Calculated properties

TiNiSi in F-43m, at 10 GPa
functional: HSE06
calculated smallest direct gap: 1.800 eV

zinc-blende ZnS in F-43m
functional: PBEsol
shear modulus (Hill average): 34.53 GPa
Young's modulus (Hill average): 90.43 GPa
elastic constant C11: 106.8 GPa
elastic constant C12: 65.37 GPa
elastic constant C44: 48.65 GPa
Poisson's ratio (Hill average): 0.310
observed: shear modulus 30.9 GPa (isotropic average of measured elastic constants), Young's modulus 75 GPa (zincblende), C11 107.9 GPa (cubic, single crystal, 298 K), C12 65.3 GPa (cubic, 293 K), C44 43.6 GPa (sphalerite, single crystal, 298 K), Poisson's ratio 0.29 (sphalerite, CVD material)

TaMo2 in I4/mmm
functional: PBEsol
density of states within about 0.2 eV of the Fermi level: 0.429 states/eV per atom
mean Fermi velocity: 7.965 10⁵ m/s
Drude plasma energy (mean over directions): 7.143 eV
Drude plasma energy (in the basal plane): 7.365 eV
Drude plasma energy (along c): 6.676 eV
resistivity times mean free path, ρλ (mean over directions): 8.757 10⁻¹⁶ Ω m²

B2 RuAl in Pm-3m, at 6 GPa
functional: PBE
volume: 13.3 Å³ per atom
observed: RuAl (Pm-3m) at ambient pressure: volume 13.39 Å³/atom (diffraction)

KF in Fm-3m
functional: PBEsol
Poisson's ratio (Hill average): 0.272
longitudinal speed of sound in a polycrystal: 4.749 km/s
transverse speed of sound in a polycrystal: 2.659 km/s
elastic Debye temperature: 331.9 K
observed: Poisson's ratio 0.28, longitudinal speed of sound 4.63 km/s (rock salt, 300 K, Hill average of single-crystal constants, ultrasonic pulse), transverse speed of sound 2.55 km/s (rock salt, polycrystal), Debye temperature 335 K

LuPd3 in Pm-3m
functional: PBEsol
density: 12.65 g/cm³
mean distance to the nearest neighbour: 2.841 Å
lattice constant a: 4.018 Å
mean distance from the Lu site to its 12 nearest neighbours: 2.841 Å
observed: a = 4.029 Å (diffraction)

Sr in Im-3m
functional: PW91
density of states within about 0.2 eV of the Fermi level: 1.128 states/eV per atom
mean Fermi velocity: 2.883 10⁵ m/s
Drude plasma energy (mean over directions): 2.578 eV
resistivity times mean free path, ρλ (mean over directions): 30.37 10⁻¹⁶ Ω m²

YNiSb in F4̄3m, cubic, +3.6% biaxial strain in the (001) plane
functional: PBEsol
remark: doubtful: the gap is so narrow that the bands may be crossed or inverted
calculated band gap: 0.06 eV

cubic RuSe₂
functional: GW (G0W0 from PBE)
remark: doubtful: the gap is so narrow that the bands may be crossed or inverted
calculated band gap: 0.03 eV
observed: band gap 0.9 eV

antifluorite Na2Se in Fm-3m, -0.5% biaxial strain in the (111) plane
functional: PBE+D3(BJ)
energy relative to the unstrained cell: 0.416 meV/atom
mean in-plane stress, positive in tension: -0.279 GPa

AlB2N2P in P3m1, -3% biaxial strain in the (0001) plane
functional: HSEsol
remark: doubtful: the gap is so narrow that the bands may be crossed or inverted
calculated smallest direct gap: 2.268 eV

ordered Hf₀.₇₅Ti₀.₂₅ in Pm3̄m, cubic
functional: PBE
volume: 21.3 Å³ per atom